Simulation summary

Crystal & Space group & Case & Theory & Remark & Result & experiment \\
\hline
rubidium pentasulfide (Rb$_2$S$_5$) & P2$_1$2$_1$2$_1$ & (001) surface, top layer Rb, then S & r2SCAN+rVV10 & - & surface energy σ 0.32 J/m^2 & - \\
Ti$_4$CTe$_5$ & C2/m & - & r2SCAN+rVV10 & - & total DOS at the Fermi energy calculated with SOC 0.51 per eV per atom & - \\
beta-K2CO3 & C2/c & Na on K's site, site 4a at 0 0 0, in the growth that favours it most & r2SCAN with HSE06 band edges & - & midgap formation energy -0.04 eV & - \\
aluminum nitride (AlN) & - & ($\mathrm{Ca_{Al}}$–$\mathrm{V_{Al}}$) defect complex & HSE & the host may rearrange around Ca_Al–v_Al(-1); Ca_Al–v_Al can rearrange into a lower defect; v_Al can rearrange into a lower defect & binding energy E$_b$ ($\mathrm{Ca_{Al}}^{-}$ + $\mathrm{V_{Al}}^{0}$ → ($\mathrm{Ca_{Al}}$-$\mathrm{V_{Al}}$)$^{-}$, positive if bound) 0.42 eV & - \\
GaAl$_3$P$_4$ (210) surface & P$\bar{4}$3m & top layer half a layer of GaAl, then 2 P & r²SCAN & - & shift of the outer Ga atoms toward the vacuum, relative to the slab midplane -0.69 Å; shift of the outer Al atoms toward the vacuum, relative to the slab midplane -0.77 Å & - \\
Zn$_3$Mn$_3$O$_8$ (11$\bar{1}$) surface & C2/m & top layer half a layer of Zn, then 2 O, from the bulk band edges & r²SCAN & - & E$_{vac}$ − E$_{CBM}$ 4.44 eV & - \\
Mn$_2$CoSn$_3$ (110) surface & Cmmm & top layer half a layer of MnSn, then Sn & r²SCAN & - & azimuthally averaged tensile surface stress 1.5 N/m & - \\
Ba$_3$V$_4$O$_{13}$ (100) surface & C2/c & top layer Ba, then 2 O, from the bulk band edges & HSE & - & VBM depth below vacuum 6.62 eV & - \\
MnCo$_3$Al$_2$ (10$\bar{1}$1) surface & P$\bar{3}$m1 & top layer Mn$_2$Al, then 3 Co & r²SCAN & - & E$_{vac}$ − E$_F$ 4.11 eV & - \\
strontium magnesium molybdate (Sr$_2$MgMoO$_6$) & I4/m & - & r²SCAN & - & volume per atom 12.3 Å³ per atom & Sr2MgMoO6 (P-1): volume = 12.27 Å³/atom (diffraction) \\
Pb$_3$Ga$_3$Ge$_2$SbO$_{14}$ & P321 & migration of the lead vacancy, ion charge: 2, path: the easiest that leads in all three directions & r2SCAN on a learned potential's paths & - & activation energy for migration in all three dimensions 2.56 eV & - \\
Pb4Zr3TiO12 & P1 & Pb on Zr's site, site 1a at 0.64 0.69 0.88 & r2SCAN with HSE06 band edges & - & PL FWHM (300 K, electron capture, initial charge -1) 0.66 eV & - \\
Li$_2$Pt(IO$_3$)$_6$ & P3 & $\mathrm{Pt_{Li}}$ defect, Wyckoff site 1b, x = 1/3, y = 2/3, z = 0.45, in equilibrium with the competing phases the host would decompose into & r2SCAN with HSE06 band edges & further charges may be stable & midgap formation energy 2.51 eV & - \\
Rb$_6$InP$_3$S$_{14}$ & C2/c & $\mathrm{V_{S}}$ defect, at (0.04, 0.48, 0.13), Wyckoff 8f & r2SCAN+rVV10 with HSE06 band edges & From another starting structure this defect rearranged the whole cell, so a lower form exists, its energies are upper limits, and its levels may be wrong & acceptor level (−/0) above E$_v$ 2.58 eV; acceptor level (−/0) below E$_c$ 0.48 eV; double acceptor level (2−/−) above E$_v$ 2.61 eV; double acceptor level (2−/−) below E$_c$ 0.45 eV & - \\
platinum pyrophosphate (PtP$_2$O$_7$) & P2$_1$/c & - & r²SCAN & - & first-neighbor distance r(P–O) 1.52 Å; first-neighbor distance r(Pt–O) 1.98 Å & - \\
Cu$_2$CdGeSe$_2$S$_2$ & C2 & $\mathrm{V_{Se}}$ defect, at the chemical potential limit most favorable to the defect & r2SCAN with HSE06 band edges & further charges may be stable & midgap formation energy 1.51 eV & - \\
tetragonal Cu2MgSiTe4 & I-42m, tetragonal & (110) surface plane, a half layer of Cu termination above Te, from the bulk band edges & HSE & - & VBM depth below vacuum 5.67 eV & - \\
MgBe2S3 & Cc & interstitial H & DD-RSH-CAM & - & transition level (−/+) above E$_v$ 2.81 eV; transition level (−/+) below E$_c$ 2.06 eV & - \\
monoclinic HfO2 & P21/c & N on O's site next to interstitial Cu & HSE & the host may rearrange around N_O–Cu_i(+6); N_O–Cu_i(+6) may not be converged; another spin is within 0.1 eV & μ$_{spin}$(q = +6) 2 μ_B & - \\
Mg$_4$TiN$_4$ (001) surface & P$\bar{1}$ & top layer half a layer of Mg, then N & r²SCAN & - & bulk CBM minus lowest unoccupied surface-state energy 0.86 eV; azimuthally averaged tensile surface stress 1.5 N/m & - \\
Cr$_5$B$_2$P (001) surface & I4/mcm & top layer half a layer of P, then 2 Cr & r²SCAN & - & azimuthally averaged tensile surface stress -1.3 N/m & - \\
Ba$_6$ZrS$_8$ (100) surface & Fm$\bar{3}$m & top layer S, then Ba$_4$S$_2$, from the bulk band edges & HSE & - & VBM depth below vacuum 4.86 eV & - \\
LN-type zinc metatitanate & - & $\mathrm{V_{O}}$ defect & r2SCAN with HSE06 band edges & - & no. of unpaired electrons for defect charge +2 0.00; no. of unpaired electrons for defect charge 0 0.00; no. of unpaired electrons for defect charge -1 1 & - \\
monoclinic barium bismuthate (20$\bar{1}$) surface & C2/m & top layer half a layer of Bi, then 2 O, from the bulk band edges & r²SCAN & - & E$_{vac}$ − E$_{CBM}$ 3.11 eV & - \\